CaH2P4O12 (P21/c): calculated and measured properties

Volume: calculated: DFT (r2SCAN) 12.88 Å³/atom | experiment: 12.79 Å³/atom (diffraction)